Simulation summary

Task: estimate the HSE06 hybrid DFT result for Ti2Cu3 (P4/nmm) (+3.6% biaxial strain in the (001) plane).
Answer: volume 14.3 Å³/atom
Experiment gives unstrained Ti2Cu3 (P4/nmm) a volume of 13.67 Å³/atom (diffraction).

Q: What does AM05 give for Cr3Ge (Pm-3n) ([111] axis strained uniaxially by -1%)?
A: The volume is 11.5 Å³/atom.

Q: What does HSE06 hybrid DFT give for ordered BeAl0.5Ga0.5SiN3 (P1)?
A: The volume is 9.1 Å³/atom.

Task: estimate the HSE06 hybrid DFT result for Cr3N2 (R-3c).
Answer: volume 8.7 Å³/atom

Q: What does DFT (PBEsol) give for AsCuOPd (P4/nmm) (under biaxial strain of +0.75% in the (001) plane)?
A: The volume is 16.4 Å³/atom.

Task: estimate the TM result for MoTi2V3 (R-3m).
Answer: volume 15.2 Å³/atom

Q: What does r2SCAN meta-GGA give for Cu9In4 (P-43m) (under 10 GPa pressure)?
A: The volume is 13.5 Å³/atom.

Task: estimate the AM05 result for ordered Cs0.5Rb0.5H (P4/mmm) (under biaxial strain of +1.2% in the (110) plane).
Answer: volume 25.8 Å³/atom

Q: What does DFT (PBEsol) give for O7Ru2Y2 pyrochlore ([001] axis strained uniaxially by -1%) (remark: doubtful)?
A: The volume is 11.6 Å³/atom.

Task: estimate the PET-OMat-S (machine-learned potential) result for Br2O4Pb2SnTe (Amm2).
Answer: volume 21.1 Å³/atom

Q: What does r2SCAN meta-GGA give for AgCu4Ga2LiS8 (Amm2) (under biaxial strain of -2% in the (010) plane)?
A: The volume is 18.5 Å³/atom.

Q: What does DFT (PBEsol) give for MoO8V2 (C2/m) (under 8 GPa pressure)?
A: The volume is 11.9 Å³/atom.
Experiment gives MoO8V2 (Cmm2) at ambient pressure a volume of 13.18 Å³/atom (diffraction).

Q: What does r2SCAN meta-GGA give for C3NbSi2 (P3m1)?
A: The volume is 11.6 Å³/atom.

Q: What does DFT (PBEsol) give for AlO4W (Cmmm)?
A: The volume is 9.9 Å³/atom.
When AlO4W (C2/m) is measured, the volume is 9.78 Å³/atom (diffraction).

Task: estimate the r2SCAN+rVV10 result for FeRh2In (P4/mmm).
Answer: volume 14.9 Å³/atom

Q: What does r2SCAN meta-GGA give for AgCuPd4Sn2 (P4/nmm)?
A: The volume is 16.1 Å³/atom.

Q: What does PET-OMat-S (machine-learned potential) give for beta-BMn ([010] axis strained uniaxially by -0.75%)?
A: The volume is 8.4 Å³/atom.
As measured, unstrained BMn (Pnma) has a volume of 8.58 Å³/atom (diffraction).

Task: estimate the r2SCAN+D3(BJ) result for α-Bi2O5Se (under biaxial strain of +3% in the (010) plane).
Answer: volume 16.4 Å³/atom
Measurements on unstrained Bi2O5Se (Aem2) find a volume of 15.91 Å³/atom (293 K, diffraction).

Q: What does MACE-MPA-0 (machine-learned potential) give for RuScZn5 (P4/mmm) (under biaxial strain of +2.4% in the (001) plane) (remark: doubtful: it relaxed to a cell whose proportions differ from the given one's by over 8%)?
A: The volume is 17.5 Å³/atom.

Q: What does DFT (PBEsol) give for BaO3Zn2 (Cmmm)?
A: The volume is 15.5 Å³/atom.

Task: estimate the HSE06 hybrid DFT result for Fe3NiO6 (Cmmm).
Answer: volume 10.4 Å³/atom

Task: estimate the r2SCAN meta-GGA result for MnSb4Se8 (R-3m) (under biaxial strain of +1.6% in the (0001) plane).
Answer: volume 26.8 Å³/atom

Task: estimate the MACE-MPA-0 (machine-learned potential) result for body-centered cubic Sn (under 1.5 GPa pressure).
Answer: volume 26.6 Å³/atom
When Sn (I41/amd) at ambient pressure is measured, the volume is 27.05 Å³/atom (diffraction).

Q: What does rev-vdW-DF2 give for AsTe4Ti (P2/m)?
A: The volume is 28.1 Å³/atom.